According to DFT-PBEsol, IrCr3 (Pm-3n, No. 223) has a mean atomic volume of 12 Å³ per atom. Measurements on it find a volume of 12.85 Å³/atom (diffraction).
At the DFT (LDA) level, PdPt2IrSi4 (Pm, No. 6) shows a mean atomic volume of 14 Å³ per atom.
At the optPBE-vdW level, Pd2TiZr2Si3 (Cmc2_1, No. 36) (in the unit cell of Zr2TiCo2Si3) shows a mean density of states in a window of roughly ±0.4 eV centred on EF of 0.462 states/eV per atom.
At the PBEsol+DMFT level, Pd4Zr2HfAs4 (Pm, No. 6) shows a calculated band gap of 0.0 eV.
According to DFT-HSE06, Re3Pt (Pm-3m) has a calculated band gap of 0.0 eV.
According to DFT-HSE06, ordered In0.5Ga0.5P0.25Sb0.75 (P3m1, No. 156) has a calculated band gap of 0.0 eV.
According to PET-OMAD-S (machine-learned potential), ordered CdPb4Se1.5S0.5Te3 (Pm, No. 6) (remark: without LO-TO splitting) has a highest-frequency Γ mode without LO–TO splitting of 192 1/cm.
According to rVV10, PtCoBr6 (C2/m, No. 12) (magnetic ordering: ferromagnetic) has a ΔHf of -0.6 eV atom⁻¹.